Calculated properties

Formula & Symmetry & System & Theory & Volume [A^3/atom] & expt. \\
\hline
LiZrRhSi & F-43m & - & DFT (PBEsol) & 14.3 & - \\
Ag3TiSe4 & P-43m & - & MACE-MPA-0 (machine-learned potential) & 31.0 & - \\
Zn4Ag3Pd & P4/mmm & - & r2SCAN meta-GGA & 15.1 & - \\
RuMo3 & P4/mmm & - & PET-OMAD-S (machine-learned potential) & 14.9 & - \\
Mg2NaRbAs2 & P4mm & - & PBEsol+D3(BJ) & 24.8 & - \\
AlB2-type calcium disilicide & - & - & DFT-LDA & 19.4 & CaSi2 (P-3m1): volume = 22.25 Å³/atom (diffraction) \\
Li2WOF5 & Cm & - & PET-OMat-S (machine-learned potential) & 11.3 & - \\
AlScIn2As4 & R3m & - & HSE06 hybrid DFT & 27.0 & - \\
Zn2ZrAl & Amm2 & - & r2SCAN meta-GGA & 16.9 & - \\
CdHgO2 & P4/mmm & - & DFT (PBEsol) & 13.5 & CdHgO2 (C2/m): volume = 15.04 Å³/atom (diffraction) \\
Zn2Ca & Fd-3m & - & DFT-LDA & 18.2 & - \\
NiRuHfSc & F-43m & - & MACE-MPA-0 (machine-learned potential) & 16.4 & - \\
CuPdCs2Cl6 & I4/mmm & - & HSE06 hybrid DFT & 27.2 & - \\
Rh2ZnSi & P4/mmm & - & DFT (PBEsol) & 12.9 & - \\
Ti2AgAl3 & Cmmm & - & r²SCAN+SOC & 16.0 & - \\
WAg2Cu & Pmmm & - & r²SCAN+D3(BJ)-ATM & 15.3 & - \\
Al4AgMg & C2/m & - & EAM (force field) & 17.4 & - \\
Cu2Si & P-62m & - & HSE06 hybrid DFT & 12.4 & - \\
ZnCd2CaO4 & Imma & - & r2SCAN meta-GGA & 12.4 & - \\
Sc3K3TeSe5 & Cm & - & PET-OMat-S (machine-learned potential) & 27.7 & - \\
TaWRu3 & Cmcm & - & DFT-LDA & 14.8 & - \\
Zn5S3SeTe & R3m & under biaxial strain of +1.5% in the (10-10) plane & r2SCAN meta-GGA & 22.3 & - \\
ZnZrHf3Mg & I4/mmm & - & r2SCAN meta-GGA & 21.2 & - \\
Ca3AsF3 & P2_1/m & - & SevenNet-0 (machine-learned potential) & 22.1 & - \\
GeSi5 & Imm2 & - & DFT (PBEsol) & 20.4 & - \\
HfSeTe & P3m1 & - & optB88-vdW & 28.7 & - \\
CoNiS2 & P-4m2 & - & rev-vdW-DF2 & 15.8 & - \\
CdZn3O4 & P-43m & - & PET-MAD-S 1.6 (machine-learned potential) & 12.8 & - \\
MgLiKS2 & I-4m2 & - & r2SCAN meta-GGA & 22.1 & - \\
Sc2Sr2Si2PN5 & P1 & - & r²SCAN+SOC & 15.3 & - \\
NbP2 & C2/m & +2.4% uniaxial strain along [010] & HSE06 hybrid DFT & 15.9 & - \\
cesium auride & Fm-3m & - & r2SCAN meta-GGA & 48.2 & CsAu (Pm-3m): volume = 38.60 Å³/atom (293 K, diffraction) \\